DFT results

Crystal; Symmetry; System; Theory; Remark; Result; observed
AgNi₃Pt₂; Cm; -; DFT (PBEsol); -; ⟨dNN⟩ (Ni site, 12-fold coordination) 2.631 Å; -
P2AsSe2; C2/m; -; r2SCAN+D3(BJ); -; atomic volume 21.8 Å^3/atom; -
epsilon-Ti2N; P42/mnm; -4.5% uniaxial strain along [001]; GFN1-xTB (tight binding); -; "total energy per atom referenced to zero strain 18.50 meV per atom; uniaxial normal stress (compression negative) -11.21 GPa"; -
F₄MnZn; C2/c; -; DFT (PBEsol); -; electron effective mass m* 0.46 m_e; -
InGaN2; P-3m1; on the lattice of InAlN2; DFT (PBEsol); -; harmonic mean of the directional hole effective masses 0.603 m_e; -
Co₃Ti₂Zn; R3̄m; -; BEEF-vdW; -; atomic volume 12.9 Å^3/atom; -
Ni2Ag2In5Bi; P3m1; -3% biaxial strain in the (0001) plane; DFT (PBEsol); doubtful; "density of states within about 0.2 eV of the Fermi energy 0.465 states/eV per atom; total energy per atom referenced to zero strain 12.85 meV per atom"; -
HfSi₂Zr; P4/mmm; -; r2SCAN meta-GGA; -; lowest optical-branch frequency at the BZ center (negative for an imaginary mode) 99.40 cm⁻¹; -
AsSb₂Te₄; R3̄m; -; LDA (VWN); -; density of states within about 0.2 eV of the Fermi energy 0.567 states/eV per atom; -
La₃Mg₂Sn; Cmmm; -; BEEF-vdW; -; density of states within about 0.2 eV of the Fermi energy 1.035 states/eV per atom; -
CrHf₂; C2/m; -; PET-OMat-S (machine-learned potential); -; atomic volume 18.4 Å^3/atom; -
CuTa; R3̄m; -; HSE12s; -; theoretical band gap 0.00 eV; -
AgBa₂Hg₄Sb₃; P4̄m2; -; rSCAN; doubtful; density of states within about 0.2 eV of the Fermi energy 0.348 states/eV per atom; -
InPd₂Zn; P4/mmm; -; DFT (PBEsol); -; E_form -0.52 eV atom⁻¹; -
Hg3S2Se; R3m; -; r2SCAN meta-GGA; -; E_form -0.23 eV atom⁻¹; -
Sr2AgO2I; R-3m; -; DD-r2SCANH; -; theoretical band gap 4.66 eV; -
Pb₂Se₃; R3̄c; +1% biaxial strain parallel to (0001); GFN1-xTB (tight binding); -; "total energy per atom referenced to zero strain 1.378 meV per atom; average in-plane stress (σxx + σyy)/2 (tensile > 0) 0.677 GPa"; -
As₄Ga₃In₅N₄; R3m; -; r2SCAN meta-GGA; -; E_form -0.08 eV atom⁻¹; -
C31H19N3; Cc; -1% biaxial strain in the (001) plane; rVV10; -; atomic volume 9.9 Å^3/atom; unstrained C31H19N3 (Cc): volume 10.31 Å³/atom (102 K, diffraction)
Cu₂FeS₄Si; Pmn2₁; moments aligned in the same direction; B1WC; -; net magnetization 0.50 μB/atom; -
AsNb₂P; Cm; +3% axial strain in the [001] direction; LAK; -; density of states within about 0.4 eV of the Fermi energy 0.240 states/eV per atom; -
Hf₂La₂O₅Se₂; I4/mmm; +0.75% biaxial strain parallel to (001); HSE06 hybrid DFT; -; theoretical band gap 2.90 eV; -
palladium sulfide; P6₃/mmc; -; AM05; -; density of states within about 0.2 eV of the Fermi energy 0.517 states/eV per atom; -
CaI₃In; R3m; -; DFT (PBEsol); doubtful; harmonic mean of the directional hole effective masses 1.077 m_e; -
NiO₄V; Imma; +2.4% biaxial strain parallel to (001); r2SCAN meta-GGA; -; "maximum local spin moment 0.927 μB; total energy per atom referenced to zero strain 18.01 meV per atom; average in-plane stress (σxx + σyy)/2 (tensile > 0) 12.03 GPa"; -
Pb₃Se₃SnTe; Amm2; -3% biaxial strain parallel to (001); AM05; -; "reflectance at 589 nm 64.57 %; real part of the complex refractive index at 589 nm 5.666; extinction coefficient at 589 nm 4.419; real part of the complex refractive index at 193 nm 1.297; extinction coefficient at 193 nm 1.429"; -
SbSe2; C2/m; -1% biaxial strain in the (001) plane; DFT-LDA; -; electron effective mass m* 0.23 m_e; -
BaNb₂O₉Sb₂; I4/mmm; -; HSE06+D3(BJ); -; theoretical band gap 2.79 eV; -
AsCu₂In₄PSe₄; C222; -; HSE12s; -; theoretical direct band gap 0.826 eV; -
Al₂Mg₂Se₅; P3̄m1; +3% [11̄00]/[0001] shear strain; HSE06+D3; -; "theoretical direct band gap 2.197 eV; harmonic mean of the directional hole effective masses 0.662 m_e; total energy per atom referenced to zero strain 0.422 meV per atom; stress in shear 0.163 GPa"; -
HgLiRbTe₂; I4̄m2; -; DFT-LDA; -; electron effective mass m* 0.08 m_e; -
In4Pd2GaAl; P-6m2; -; r2SCAN meta-GGA; -; density of states within about 0.2 eV of the Fermi energy 0.380 states/eV per atom; -